r2SCAN run on Zr3Si [P42/n], on the lattice of Ta3Si finished: calculated band gap = 0.00 eV [experiment: unstrained Zr3Si (Ti3P type, P42/n): band gap = 0 eV (a metal, no gap)]
GW (G0W0 from PBEsol) run on AlNbO4 [Cmmm] finished: calculated band gap = 2.99 eV
GLLB-SC run on SnSSe [Cc, No. 9], +1.6% uniaxial strain along [010], other dimensions held finished: calculated band gap = 2.97 eV [experiment: SnSSe (alloy, P-3m1): band gap = 1.59 eV (nanostructure, diffuse reflectance)]
PBEsol run on YMnCo [Imma, No. 74], +2% biaxial strain in the (001) plane, other dimensions held finished: calculated band gap = 0.00 eV
LDA run on NaMnBi [P4/nmm, No. 129], +0.75% biaxial strain in the (110) plane finished: calculated band gap = 0.31 eV
HSE06@PBE run on Sr2AlTaO6 [P4/mmm, No. 123] finished: calculated band gap = 2.96 eV
HSE03 run on Bi2RuFeO6 [C2/m], at 1.5 GPa finished: calculated band gap = 0.00 eV
HSE06 run on K4Sb3Br3 [Cm, No. 8] finished: calculated band gap = 0.00 eV